Computed values

Formula & Space group & Case & experiment & Functional & Remark & E_f [eV/atom] \\
\hline
CuGeSiP3 & Cm & Cm order with 57% unlike pairs & - & HSE & doubtful: it includes the strain energy of another functional's geometry & -0.1 \\
Ba1 Cu2 Mg1 P2 & P-3m1, #164 & - & - & DFT-LDA & doubtful: it includes the strain energy of another functional's geometry & -0.6 \\
Ca6Ga2O & Fm-3m & - & - & AM05 & doubtful: it includes the strain energy of another functional's geometry & -0.9 \\
Cd1 Pb1 Sn2 Te4 & P2/m, #10 & - & - & r²SCAN & - & -0.3 \\
Co8 Mo1 Ti2 W1 & P3m1, #156 & - & - & r²SCAN & doubtful & -0.1 \\
Be1 Hg2 Se1 Te2 & P3m1, #156 & - & - & HSE & doubtful: it includes the strain energy of another functional's geometry & -0.2 \\
Ca1 Rb2 S4 Zn2 & C2/m, #12 & - & - & DFT-LDA & doubtful: it includes the strain energy of another functional's geometry & -1.4 \\
Ag1 Au1 P4 Si4 & P2/c, #13 & - & - & r²SCAN & doubtful: it includes the strain energy of another functional's geometry & 0.2 \\
Ag1 Cu1 Fe2 Li6 & Cm, #8 & - & - & PET-OMat-S (machine-learned potential) & - & 0.1 \\
C14H18Ag2Cl4As2 & C2/m, #12 & - & - & HSE06+D3(BJ) & doubtful: it includes the strain energy of another functional's geometry & 0.0 \\
Mo1 Te4 W1 & Cmm2, #35 & - & - & rMS-RPBEl & doubtful: it includes the strain energy of another functional's geometry & -0.2 \\
C7H6N2 & P2_1, #4 & - & - & PET-OMAD-S+D3(BJ) (machine-learned potential) & - & 0.0 \\
Pt2Cu3Ga2 & R3m & - & - & PET-OMAD-S (machine-learned potential) & - & -0.1 \\
C18H12ClN3O3 & P-1, #2 & - & - & DFT-LDA & doubtful: it includes the strain energy of another functional's geometry & -0.2 \\
Al1 Ir1 Li1 Nb1 & F-43m, #216 & - & - & PET-OMAD-S (machine-learned potential) & - & -0.6 \\
Ga1 Ni1 O6 Sn2 & R3, #146 & - & - & r²SCAN & - & -1.6 \\
Ag1 In1 Se1 Te1 & P1, #1 & P1 chemical order, 58% hetero-pairs & - & MACE-MPA-0 (machine-learned potential) & - & -0.4 \\
Cd3Zn2STe4 & Cm & - & - & PET-OMat-S (machine-learned potential) & - & -0.5 \\
CrAs2 & C2/m & - & - & PET-OMat-S (machine-learned potential) & - & -0.1 \\
Cd1 Cu2 S2 Si1 Te2 & C2, #5 & - & - & SevenNet-0 (machine-learned potential) & - & -0.3 \\
Al1 Mo2 Rh1 & P4/mmm, #123 & - & - & RPA@r²SCAN & - & -0.2 \\
iron distannide & Fddd, #70 & - & - & DFT-LDA & doubtful: it includes the strain energy of another functional's geometry & 0.1 \\
As3 Cd2 Cs1 Mg2 & Pmmm, #47 & - & - & PET-MAD-S 1.6 (machine-learned potential) & - & -0.6 \\
Cs2 F5 Fe1 & P4/mmm, #123 & - & - & GGA-PBEsol & - & -2.5 \\
Ge1 Hf1 O6 Sn2 & R3, #146 & - & - & TM & doubtful: it includes the strain energy of another functional's geometry & -2.1 \\
B4 Mg1 Si1 & Cmmm, #65 & - & - & r²SCAN & - & 0.2 \\
Hg2 Pb2 S3 Te1 & Pmmm, #47 & - & - & DFT-LDA & doubtful: it includes the strain energy of another functional's geometry & -0.5 \\
Br6 Sc1 Ti1 & R-3, #148 & - & - & r²SCAN & - & -1.7 \\
Hf3SnSe7Te & P3m1 & - & - & optB88-vdW & doubtful: it includes the strain energy of another functional's geometry & -1.1 \\
Ga5 In1 P4 Sb2 & P3m1, #156 & - & - & PET-OMAD-S (machine-learned potential) & - & -0.2 \\
platinum silicide & Pmmn, #59 & - & PtSi (Pnma): formation enthalpy -120 kJ/mol, or -0.62 eV/atom (298.15 K) & MACE-MPA-0 (machine-learned potential) & doubtful: it relaxed to a cell whose proportions differ from the given one's by over 8% & -0.5 \\
Al6 Ga1 P8 Sc1 & P3m1, #156 & - & - & PET-MAD-S 1.6 (machine-learned potential) & - & -0.7 \\